Calculated properties

Sc$_{2}$Co$_{5}$B$_{4}$ in Pbam, no. 55 by r2SCAN => maximum atomic magnetic moment μ$_{max}$ 1.20 μ_B, saturation magnetic polarisation J$_{s}$ 0.43 T, magnitude of the spin polarisation of the Fermi-level density of states 22 %, magnetic energy difference ΔE = E$_{other}$ − E$_{FM}$ (lowest-energy other order) 32 meV per magnetic atom
MnAl$_{31}$O$_{48}$ in P1, no. 1 by r2SCAN (remark: the magnetic order is undecided) => maximum atomic magnetic moment μ$_{max}$ 3.22 μ_B, saturation magnetic polarisation J$_{s}$ 0.07 T, magnetic energy difference ΔE = E$_{other}$ − E$_{FM}$ (lowest-energy other order) 0.0 meV per magnetic atom
ZrNbCo$_{4}$ in F$\bar{4}$3m, no. 216 by r2SCAN => maximum atomic magnetic moment μ$_{max}$ 1.50 μ_B, saturation magnetic polarisation J$_{s}$ 0.77 T, magnitude of the spin polarisation of the Fermi-level density of states 40 %, magnetic energy difference ΔE = E$_{other}$ − E$_{FM}$ (lowest-energy other order) 24 meV per magnetic atom
scandium monobromide in R$\bar{3}$m, no. 166 by r2SCAN+rVV10 (remark: the magnetic order is undecided) => maximum atomic magnetic moment μ$_{max}$ 0.41 μ_B, saturation magnetic polarisation J$_{s}$ 0.19 T, magnitude of the spin polarisation of the Fermi-level density of states 70 %, magnetic energy difference ΔE = E$_{other}$ − E$_{FM}$ (lowest-energy other order) 1 meV per magnetic atom
DyFeB in P4/nmm, no. 129 by r2SCAN+rVV10 (remark: 4f moments left out; the magnetic order is undecided) => maximum atomic magnetic moment μ$_{max}$ 1.78 μ_B, saturation magnetic polarisation J$_{s}$ 0.41 T, magnitude of the spin polarisation of the Fermi-level density of states 31 %, magnetic energy difference ΔE = E$_{other}$ − E$_{FM}$ (lowest-energy other order) 0.0 meV per magnetic atom
Ni$_{13}$Pd$_{2}$ in P$\bar{1}$, no. 2 by r2SCAN => maximum atomic magnetic moment μ$_{max}$ 0.84 μ_B, saturation magnetic polarisation J$_{s}$ 0.69 T, magnitude of the spin polarisation of the Fermi-level density of states 76 %, magnetic energy difference ΔE = E$_{other}$ − E$_{FM}$ (lowest-energy other order) 121 meV per magnetic atom
TaNbS$_{4}$ in Pmmn, no. 59 by r2SCAN+D4 => maximum atomic magnetic moment μ$_{max}$ 0.47 μ_B, saturation magnetic polarisation J$_{s}$ 0.00 T, magnetic energy difference ΔE = E$_{other}$ − E$_{FM}$ (lowest-energy other order) -29 meV per magnetic atom
perovskite YTiO3 in Pnma by HSE06 => maximum atomic magnetic moment μ$_{max}$ 0.67 μ_B, saturation magnetic polarisation J$_{s}$ 0.20 T, magnetic energy difference ΔE = E$_{other}$ − E$_{FM}$ (lowest-energy other order) 3 meV per magnetic atom; vs lab value: ordered moment 0.77 μB (powder, for Ti, low temperature, neutron diffraction), saturation moment per atom 0.16 μB (orthorhombic GdFeO3-type perovskite, single crystal, magnetometry)
AlVO$_{3}$ in R$\bar{3}$, no. 148 by r2SCAN+U+rVV10 (remark: the magnetic order is undecided) => maximum atomic magnetic moment μ$_{max}$ 1.48 μ_B, saturation magnetic polarisation J$_{s}$ 0.00 T
ScCrTeO$_{6}$ in P$\bar{3}$1c, no. 163 by r2SCAN => maximum atomic magnetic moment μ$_{max}$ 2.38 μ_B, saturation magnetic polarisation J$_{s}$ 0.00 T, magnetic energy difference ΔE = E$_{other}$ − E$_{FM}$ (lowest-energy other order) -9 meV per magnetic atom
ZrMoO4 in I41/amd by r2SCAN+U => maximum atomic magnetic moment μ$_{max}$ 1.31 μ_B, saturation magnetic polarisation J$_{s}$ 0.37 T, magnetic energy difference ΔE = E$_{other}$ − E$_{FM}$ (lowest-energy other order) 1 meV per magnetic atom
WMnP2 in P63/mmc by r2SCAN => maximum atomic magnetic moment μ$_{max}$ 2.72 μ_B, saturation magnetic polarisation J$_{s}$ 0.00 T, magnitude of the spin polarisation of the Fermi-level density of states 0.00 %, magnetic energy difference ΔE = E$_{other}$ − E$_{FM}$ (lowest-energy other order) -31 meV per magnetic atom
Ba$_{2}$Ir$_{2}$O$_{7}$ in Imm2, no. 44 by r2SCAN (remark: the magnetic order is undecided) => maximum atomic magnetic moment μ$_{max}$ 0.43 μ_B, saturation magnetic polarisation J$_{s}$ 0.00 T, magnitude of the spin polarisation of the Fermi-level density of states 0.00 %
In2V2O7 in Fd-3m by r2SCAN (remark: the magnetic order is undecided) => maximum atomic magnetic moment μ$_{max}$ 0.80 μ_B, saturation magnetic polarisation J$_{s}$ 0.20 T, magnetic energy difference ΔE = E$_{other}$ − E$_{FM}$ (lowest-energy other order) 1 meV per magnetic atom
Ca7MgNb8F48 in P-1 by r2SCAN (remark: the magnetic order is undecided) => maximum atomic magnetic moment μ$_{max}$ 0.49 μ_B, saturation magnetic polarisation J$_{s}$ 0.09 T, magnetic energy difference ΔE = E$_{other}$ − E$_{FM}$ (lowest-energy other order) 0.0 meV per magnetic atom
Ti$_{2}$TaMo$_{2}$ in R$\bar{3}$m, no. 166 by r2SCAN (remark: the magnetic order is undecided) => maximum atomic magnetic moment μ$_{max}$ 0.12 μ_B, saturation magnetic polarisation J$_{s}$ 0.04 T, magnitude of the spin polarisation of the Fermi-level density of states 3 %, magnetic energy difference ΔE = E$_{other}$ − E$_{FM}$ (lowest-energy other order) 1 meV per magnetic atom
Ti$_{6}$CrCo$_{5}$ in Cmmm, no. 65 by r2SCAN => maximum atomic magnetic moment μ$_{max}$ 1.30 μ_B, saturation magnetic polarisation J$_{s}$ 0.22 T, magnitude of the spin polarisation of the Fermi-level density of states 60 %, magnetic energy difference ΔE = E$_{other}$ − E$_{FM}$ (lowest-energy other order) 43 meV per magnetic atom
Ta$_{2}$Cr in I4/mmm, no. 139 by r2SCAN+rVV10 => maximum atomic magnetic moment μ$_{max}$ 0.58 μ_B, saturation magnetic polarisation J$_{s}$ 0.10 T, magnitude of the spin polarisation of the Fermi-level density of states 36 %, magnetic energy difference ΔE = E$_{other}$ − E$_{FM}$ (lowest-energy other order) 8 meV per magnetic atom
Ti$_{5}$Mn$_{4}$Cu in P4/mmm, no. 123 by r2SCAN (remark: the magnetic order is undecided) => maximum atomic magnetic moment μ$_{max}$ 2.33 μ_B, saturation magnetic polarisation J$_{s}$ 0.00 T, magnitude of the spin polarisation of the Fermi-level density of states 0.00 %, magnetic energy difference ΔE = E$_{other}$ − E$_{FM}$ (lowest-energy other order) -3 meV per magnetic atom
Ni$_{18}$MnO$_{20}$ in I4/mmm, no. 139 by r2SCAN+U => maximum atomic magnetic moment μ$_{max}$ 2.66 μ_B, saturation magnetic polarisation J$_{s}$ 0.10 T, magnetic energy difference ΔE = E$_{other}$ − E$_{FM}$ (lowest-energy other order) -99 meV per magnetic atom
Na$_{8}$Tl$_{7}$Ni$_{8}$ScF$_{48}$ in P312, no. 149 by HSE06 (remark: the magnetic order is undecided) => maximum atomic magnetic moment μ$_{max}$ 1.76 μ_B, saturation magnetic polarisation J$_{s}$ 0.00 T, magnetic energy difference ΔE = E$_{other}$ − E$_{FM}$ (lowest-energy other order) 0.0 meV per magnetic atom
Fe$_{3}$Ir$_{8}$ in C2/m, no. 12 by r2SCAN => maximum atomic magnetic moment μ$_{max}$ 3.17 μ_B, saturation magnetic polarisation J$_{s}$ 0.25 T, magnitude of the spin polarisation of the Fermi-level density of states 10 %, magnetic energy difference ΔE = E$_{other}$ − E$_{FM}$ (lowest-energy other order) -32 meV per magnetic atom
Co$_{2}$Ir in Cmcm, no. 63 by r2SCAN+rVV10 => maximum atomic magnetic moment μ$_{max}$ 2.05 μ_B, saturation magnetic polarisation J$_{s}$ 1.46 T, magnitude of the spin polarisation of the Fermi-level density of states 35 %, magnetic energy difference ΔE = E$_{other}$ − E$_{FM}$ (lowest-energy other order) 51 meV per magnetic atom
Ni$_{3}$Cu$_{7}$ in R$\bar{3}$m, no. 166 by r2SCAN+rVV10 (remark: the magnetic order is undecided) => maximum atomic magnetic moment μ$_{max}$ 0.81 μ_B, saturation magnetic polarisation J$_{s}$ 0.00 T, magnitude of the spin polarisation of the Fermi-level density of states 0.00 %, magnetic energy difference ΔE = E$_{other}$ − E$_{FM}$ (lowest-energy other order) -3 meV per magnetic atom
Ti$_{3}$Mo$_{2}$Si$_{3}$ in Amm2, no. 38 by r2SCAN+rVV10 (remark: the magnetic order is undecided) => maximum atomic magnetic moment μ$_{max}$ 0.13 μ_B, saturation magnetic polarisation J$_{s}$ 0.04 T, magnitude of the spin polarisation of the Fermi-level density of states 3 %
Ba$_{3}$FeN$_{3}$ in P6$_{3}$/m, no. 176 by r2SCAN => maximum atomic magnetic moment μ$_{max}$ 1.57 μ_B, saturation magnetic polarisation J$_{s}$ 0.00 T, magnetic energy difference ΔE = E$_{other}$ − E$_{FM}$ (lowest-energy other order) -53 meV per magnetic atom
CoAs2O6 in P-31m by r2SCAN => maximum atomic magnetic moment μ$_{max}$ 2.63 μ_B, saturation magnetic polarisation J$_{s}$ 0.00 T, magnetic energy difference ΔE = E$_{other}$ − E$_{FM}$ (lowest-energy other order) -12 meV per magnetic atom; vs lab value: ordered moment 2.66 μB (for Co, low-temperature neutron powder diffraction)
Sm$_{16}$YbZn$_{7}$Sb$_{32}$ in I$\bar{4}$2m, no. 121 by r2SCAN+rVV10 (remark: 4f moments left out; the magnetic order is undecided) => maximum atomic magnetic moment μ$_{max}$ 0.35 μ_B, saturation magnetic polarisation J$_{s}$ 0.00 T, magnitude of the spin polarisation of the Fermi-level density of states 0.00 %
Y$_{4}$Fe$_{3}$Al$_{16}$ in P4/mmm, no. 123 by r2SCAN => maximum atomic magnetic moment μ$_{max}$ 1.84 μ_B, saturation magnetic polarisation J$_{s}$ 0.00 T, magnitude of the spin polarisation of the Fermi-level density of states 0.00 %, magnetic energy difference ΔE = E$_{other}$ − E$_{FM}$ (lowest-energy other order) -67 meV per magnetic atom
ZnNiGeO4 in P4122 by r2SCAN+U => maximum atomic magnetic moment μ$_{max}$ 1.68 μ_B, saturation magnetic polarisation J$_{s}$ 0.00 T, magnetic energy difference ΔE = E$_{other}$ − E$_{FM}$ (lowest-energy other order) -3 meV per magnetic atom
Y$_{7}$MnIn$_{8}$Te$_{16}$ in R$\bar{3}$m, no. 166 by HSEsol => maximum atomic magnetic moment μ$_{max}$ 4.58 μ_B, saturation magnetic polarisation J$_{s}$ 0.05 T
Bi$_{8}$In$_{4}$Nb$_{3}$TcO$_{28}$ in P1, no. 1 by r2SCAN (remark: the magnetic order is undecided) => maximum atomic magnetic moment μ$_{max}$ 0.94 μ_B, saturation magnetic polarisation J$_{s}$ 0.04 T, magnetic energy difference ΔE = E$_{other}$ − E$_{FM}$ (lowest-energy other order) 0.0 meV per magnetic atom